{"compound": "corundum-type Ga2O3", "system": "-1.2% [0001] uniaxial strain", "method": "GGA-PBE", "volume [Å³ per atom]": 10, "lab value": "unstrained Ga2O3 (C2/m): volume 10.44 Å³/atom (273 K, diffraction)"}
{"compound": "orthorhombic PbSnSTe", "space_group": "Pmm2", "method": "MACE-MPA-0 (machine-learned potential)", "minimum optical phonon frequency ω_min at the Γ point (imaginary modes negative) [cm^-1]": -57.25}
{"compound": "Fe5Co6Pt2Ni", "space_group": "P4mm", "method": "r²SCAN", "magnetic moment [μB/atom]": 1.9}
{"compound": "SrAgMnAs2", "space_group": "I-4m2", "system": "on the lattice of SrCuMnAs2", "method": "LAK", "calculated bandgap energy [eV]": 0.0}
{"compound": "monoclinic NbW2Mo2", "space_group": "Cm", "system": "+3.6% biaxial (001) strain at constant perpendicular cell length", "method": "r²SCAN", "electronic density of states near the Fermi level (within about 0.2 eV) [states/eV per atom]": 0.455, "elastic strain energy [meV atom⁻¹]": 71.55, "direction-averaged in-plane stress σip (positive for tension) [GPa]": 18.36}
{"compound": "hexagonal SiSn", "space_group": "P-6m2", "method": "DFT-LDA", "Debye temperature ΘD from the average sound velocity [K]": 335.1}
{"compound": "hexagonal Zr2NCl", "space_group": "P-6m2", "system": "+1.2% isotropic strain within the (0001) plane", "method": "DFT-LDA", "electronic density of states near the Fermi level (within about 0.2 eV) [states/eV per atom]": 0.405, "average electron speed at the Fermi level [10⁵ m/s]": 3.755}
{"compound": "ferroelectric LiTaO3", "space_group": "R3c", "system": "+1.5% biaxial strain in the (0001) plane", "method": "GGA-PBEsol", "a [angstrom]": 5.221, "c-axis lattice parameter [angstrom]": 13.65, "crystal density [g/cm^3]": 7.289, "mean nearest-neighbor separation [angstrom]": 1.959, "minimum distance from Ta to its nearest neighbors [angstrom]": 1.928, "longest Ta bond length in the first coordination shell [angstrom]": 2.059, "lab value": "unstrained LiTaO3 (R3c): a = 5.154, c = 13.781 Å (single crystal, 298 K, congruent composition); unstrained LiTaO3 (trigonal, R3c): density 7.45 g/cm³ (single crystal, 298 K)"}